Computed values

CN6O (space group Pnma), at 3 GPa
functional: PET-MAD-S 1.6+D3(BJ) (machine-learned potential)
volume: 11.2 Å³ per atom
experiment: CN6O (Pnma) at ambient pressure: volume 13.58 Å³/atom (150 K, diffraction)

ZnSc2CSn (space group P4/mmm)
functional: WC
volume: 16.7 Å³ per atom

IrMo3 (space group Pm-3n)
functional: PET-OMAD-S (machine-learned potential)
volume: 15.1 Å³ per atom

Ni2Cu2RhAl (space group Imm2)
functional: HISS
volume: 12.0 Å³ per atom

Sn3Ge5 (space group P-43m)
functional: SCAN
volume: 27.1 Å³ per atom

IrVSi (space group P-62m)
functional: OFR2
remark: doubtful
volume: 13.8 Å³ per atom

In2Ag2MgSr (space group P-3m1), +0.5% equibiaxial strain in (0001)
functional: PET-OMat-S (machine-learned potential)
volume: 25.7 Å³ per atom

Al7Cu6Co (space group P2/m), +0.75% equibiaxial strain in (001)
functional: PET-OMat-S (machine-learned potential)
volume: 13.0 Å³ per atom

CaSF6 (space group C2/m)
functional: PET-MAD-S 1.6 (machine-learned potential)
volume: 15.4 Å³ per atom

Ti2P2O9 (space group P21/c), +0.8% axial strain in the [010] direction
functional: MACE-MPA-0 (machine-learned potential)
volume: 16.3 Å³ per atom
experiment: unstrained Ti2P2O9 (P-1): volume 14.88 Å³/atom (diffraction)

GaCu6Sb (space group Pmm2), at 10 gigapascals
functional: PBEsol
volume: 12.3 Å³ per atom

BiSnO4 (space group I-4m2)
functional: MACE-MPA-0 (machine-learned potential)
volume: 16.0 Å³ per atom

Pd7Sn (space group Fm-3m)
functional: OFR2
volume: 15.2 Å³ per atom

Sn6Te5Se (space group C2/m)
functional: PBEsol
volume: 30.3 Å³ per atom

C5H5FBrN (space group P21/m)
functional: r²SCAN+D3(BJ)
volume: 12.1 Å³ per atom

hafnium disulfide (space group P63/mmc)
functional: r²SCAN+rVV10
volume: 22.2 Å³ per atom